Zr2RuSi2 (P4/mbm) was studied in rSCAN, where its computed bandgap equals 0.00 eV.
ordered Ag2SnSTe0.5Se1.5 (P1) was studied in HSE06, where its computed bandgap equals 0.78 eV.
Within HSE06, RbC (Immm) is found to have a computed bandgap of 4.40 eV.
In the lab, unstrained TiIrSb (F-43m) shows an optical gap of 2.4 eV (diffuse reflectance). Within v2-sregTM, half-Heusler TiIrSb (-2.4% uniaxial strain along [110]) is found to have a computed bandgap of 0.82 eV.
Within r2SCAN, Lu2C3N6 (R32) is found to have a computed bandgap of 4.05 eV.
BaSr2O3 (Immm) was studied in WC, where its computed bandgap equals 2.40 eV.
orthorhombic perovskite strontium zirconate (Pnma) (+6.75% shear strain between [010] and [100]) was studied in r2SCAN, where its computed bandgap equals 4.08 eV.
Ba3HfZr2O9 (P-3m1) (+3.38% shear strain between [0001] and [11-20]) was studied in optB88-vdW, where its computed bandgap equals 3.26 eV.